Simulation summary

Y2Sc4InN7 (R-3m) by HSE06 → calculated largest energy gap near the Fermi level 1.292 eV, calculated HOMO-LUMO energy gap ΔEHL 1.292 eV
TeO3 (R-3c) by DD-r²SCANH → calculated largest energy gap near the Fermi level 3.743 eV, calculated HOMO-LUMO energy gap ΔEHL 3.743 eV [expt.: band gap = 3.25 eV (VF3-type rhombohedral (phase I, beta-TeO3), powder)]
LiGaMn2O6 (R3) by N12 → calculated largest energy gap near the Fermi level 0.877 eV, calculated HOMO-LUMO energy gap ΔEHL 0.877 eV
Zn4S2SeTe (Pm), P substituting for S (site 1 of 2), under -2.4% of biaxial strain in the (001) plane ({10-10} on the underlying hexagonal axes), 1 in 8 by PBEsol → calculated largest energy gap near the Fermi level 0.926 eV, calculated HOMO-LUMO energy gap ΔEHL 0.000 eV
Y2HfO5 (C2/c), In substituting for Hf, 1 in 4 by HSE06 → calculated largest energy gap near the Fermi level 5.322 eV, calculated HOMO-LUMO energy gap ΔEHL 0.289 eV, total magnetic moment per cell 1 μ_B, highest spin moment of any atom 0.270 μ_B
zircon-type YVO4, Ni-on-vanadium substitution (Ni_{V}), on 1 of 8 sublattice sites by PBEsol → calculated largest energy gap near the Fermi level 1.500 eV, calculated HOMO-LUMO energy gap ΔEHL 0.635 eV [expt.: undoped YVO4 (I41/amd): optical gap = 4.0 eV (absorption edge, approximate)]
KBa2O6I (R-3), neutral F interstitial (F_{i}), simulation box of 30 atoms by SCAN0 (remark: doubtful) → calculated largest energy gap near the Fermi level 3.981 eV
MgVO2 (C2/m), neutral Li interstitial, 32-atom cell by HSE06 → calculated largest energy gap near the Fermi level 1.977 eV, calculated HOMO-LUMO energy gap ΔEHL 0.000 eV
Bi2Si3O9 (P6_3/m) by r2SCAN → calculated largest energy gap near the Fermi level 4.213 eV, calculated HOMO-LUMO energy gap ΔEHL 4.213 eV
Y3O4Br (Cmcm), I-on-Br substitution (I_{Br}), on 1 of 4 sublattice sites by RS-DDH → calculated largest energy gap near the Fermi level 6.508 eV, calculated HOMO-LUMO energy gap ΔEHL 6.508 eV
Ge8SSe6Te (Pm), Ga-on-Ge substitution (Ga_{Ge}) (site 1 of 8), on 1 of 16 sublattice sites by HSE06 → calculated largest energy gap near the Fermi level 0.462 eV, calculated HOMO-LUMO energy gap ΔEHL 0.000 eV
YCu3Se3 (R-3), Mg-on-Cu substitution (Mg_{Cu}), on 1 of 12 sublattice sites by PBEsol (remark: doubtful) → calculated largest energy gap near the Fermi level 0.935 eV [expt.: undoped YCu3Se3 (trigonal, P-3): band gap = 0.88 eV (thermal gap from conductivity)]
Nb2Si25C27 (R3m), far pair by HSE06 (remark: doubtful: the moment doesn't fit the electron count, so bands are partly filled on this k-mesh) → calculated largest energy gap near the Fermi level 2.195 eV, calculated HOMO-LUMO energy gap ΔEHL 0.000 eV, total magnetic moment per cell 1.25 μ_B, highest spin moment of any atom 0.422 μ_B
NiTeO4 (Imma), neutral Ni vacancy, 24-atom cell by r2SCAN (remark: not the ground state) → calculated largest energy gap near the Fermi level 0.770 eV, calculated HOMO-LUMO energy gap ΔEHL 0.770 eV
HfSnSSe3, neutral Se vacancy (site 2 of 3) in a sheet, 24-atom cell by HSE06 → calculated largest energy gap near the Fermi level 1.467 eV, calculated HOMO-LUMO energy gap ΔEHL 1.467 eV
Sc3In3Ga2N8 (Cm), neutral Ga antisite on the In site (Ga_{In}) (site 3 of 3), simulation box of 48 atoms by DSH → calculated largest energy gap near the Fermi level 2.477 eV, calculated HOMO-LUMO energy gap ΔEHL 2.477 eV
RbCuCl3 (C2/c), neutral Cl self-interstitial (Cl_{i}), simulation box of 40 atoms by HSE06 (remark: doubtful: the result may have an error that comes from the set-up or the analysis) → calculated largest energy gap near the Fermi level 1.565 eV
Ca3SbBr3 (Pm-3m) by LDA → calculated largest energy gap near the Fermi level 1.518 eV, calculated HOMO-LUMO energy gap ΔEHL 1.518 eV
NaSrRhF6 (P312), neutral F vacancy (V_{F}), simulation box of 27 atoms by HSE06 → calculated largest energy gap near the Fermi level 3.504 eV, calculated HOMO-LUMO energy gap ΔEHL 3.504 eV, total magnetic moment per cell 1 μ_B, highest spin moment of any atom 0.672 μ_B
double perovskite Sr2CaMoO6 by HSE06 → calculated largest energy gap near the Fermi level 3.872 eV, calculated HOMO-LUMO energy gap ΔEHL 3.872 eV [expt.: optical gap = 2.7 eV (at room temperature, from the onset of optical absorption)]
t-Se by HSE06 → calculated largest energy gap near the Fermi level 1.566 eV, calculated HOMO-LUMO energy gap ΔEHL 1.566 eV [expt.: band gap = 1.79 eV (hexagonal (grey, metallic), 300 K)]
B2NP (P-4m2), neutral B antisite on the P site (B_{P}), simulation box of 64 atoms by HSE06 (remark: doubtful: the k-points may have missed a band edge, or a crossing of bands) → calculated largest energy gap near the Fermi level 0.711 eV, calculated HOMO-LUMO energy gap ΔEHL 0.711 eV
Pb2CdSeTe2 (P3m1) by M06-SX → calculated largest energy gap near the Fermi level 0.889 eV, calculated HOMO-LUMO energy gap ΔEHL 0.889 eV
Cd4HgS2Se3 (Cm), neutral Se vacancy (V_{Se}) (next to 3 Cd and 1 Hg), simulation box of 30 atoms by PBEsol0 → calculated largest energy gap near the Fermi level 1.535 eV, calculated HOMO-LUMO energy gap ΔEHL 1.535 eV